BaAg₂SnTe₃S (space group No. 1) by r2SCAN+rVV10 -> electron effective mass in a direction tilted 14 degrees from the c axis 0.26 m_0, electron effective mass at 24° from [11̄0] 0.40 m_0, electron effective mass m* along a direction tilted 16° from the reciprocal axis b* 0.54 m_0
SbS (space group No. 164) by r2SCAN+rVV10 -> CIE L* 77, redness (a*) -3, colour coordinate b* -4, C*_ab 4
HoBiCd2O6 (space group R3) by HSE06 (remark: 4f levels left out) -> computed energy gap 2.53 eV
Ba₃Bi₂(PO₄)₄ (space group No. 15) by r2SCAN -> V/N 14.8 Å^3/atom [measured: volume 14.60 Å³/atom (diffraction)]
Y₅Ir₁₉Si₁₂ (space group No. 189) by r2SCAN -> 4d-projected local density of states at the Fermi level per eV per yttrium atom 0.32, 5d-projected local density of states at the Fermi level per eV per iridium atom 0.23, 3p-projected local density of states at the Fermi level per eV per silicon atom 0.15
Tl₂GaCrCl₆ (space group No. 2) by r2SCAN+U+rVV10 shifted to the HSE06 gap -> computed absorption threshold measured from the band-gap energy 0.03 eV, threshold energy for direct absorption of 10 per micrometer 2.06 eV, direct-transition absorption coefficient α(589 nm) 13 per μm, ideal solar cell efficiency for a 0.5 μm thick absorber with direct absorption only 23.0 %
Sc2Ir5InB2 (space group P4/mbm) by r2SCAN -> shear modulus 106 GPa, E-modulus 276 GPa, Poisson's ratio 0.30, ρ 14 g/cm^3, bulk modulus B 233 GPa, Ranganathan–Ostoja-Starzewski anisotropy index 0.12
Sr₃GeAs₄ (space group No. 62) by HSE06 -> computed direct band gap 1.23 eV, computed band gap with SOC 1.18 eV
Mn₆Co₅Ga (space group No. 65) by r2SCAN -> mean net atomic charge of Mn from Bader analysis 0.44 e, mean net atomic charge of Co from Bader analysis -0.45 e, mean net atomic charge of Ga from Bader analysis -0.39 e
CaPtH₆ (space group No. 166) by r2SCAN shifted to the HSE06 gap -> long-wavelength limit of the optical refractive index n_∞ 2.20, clamped-ion dielectric permittivity ε(∞) 4.82, refractive index at a wavelength of 589 nm 2.28, optical anisotropy Δn in the long-wavelength limit 0.038, birefringence (λ = 589 nm) 0.044, Abbe number 18
Sr2GeS4 (space group Pnma) by r2SCAN+rVV10 -> mean net atomic charge of Sr from Bader analysis 1.58 e, mean net atomic charge of Ge from Bader analysis 1.43 e, mean net atomic charge of S from Bader analysis -1.15 e
NaLa₂PaSe₆ (space group No. 146) by r2SCAN+rVV10 -> energy separation ΔE to the next valence band 0.01 eV